Calculated properties

orthorhombic K<sub>2</sub>AgP (Cmcm) by r²SCAN => cell volume per atom 28 Å³/atom [experimental value: volume 28.14 Å³/atom (diffraction)]
rhombohedral Mg<sub>2</sub>GaSbO<sub>6</sub> (R3), temperature: 300, mass of: Mg, mass: 96.0 by Boltzmann equation in r²SCAN, with Mg's mass set to 96 => r2SCAN Boltzmann-transport lattice thermal conductivity κ<sub>lat</sub> at room temperature, averaged over x, y and z, with the mass of one element artificially changed 9.90 W/(m·K), maximum directional κ<sub>L</sub> at room temperature from the r2SCAN phonon Boltzmann transport equation with one element's mass modified 10.04 W/(m·K), smallest principal component of the lattice thermal conductivity tensor at room temperature from the Boltzmann transport equation with r²SCAN and a modified mass for one element 9.61 W/(m·K), lattice thermal conductivity anisotropy κ<sub>max</sub>/κ<sub>min</sub> at room temperature with one element's mass changed (BTE, r2SCAN) 1.05, κ<sub>lat</sub> (avg., isotopically pure, 300 K, r2SCAN-BTE, mass of one element modified) 10.14 W/(m·K), average frequency-normalised phonon broadening at room temperature from Boltzmann transport in r2SCAN with a modified mass for one element 1.61 %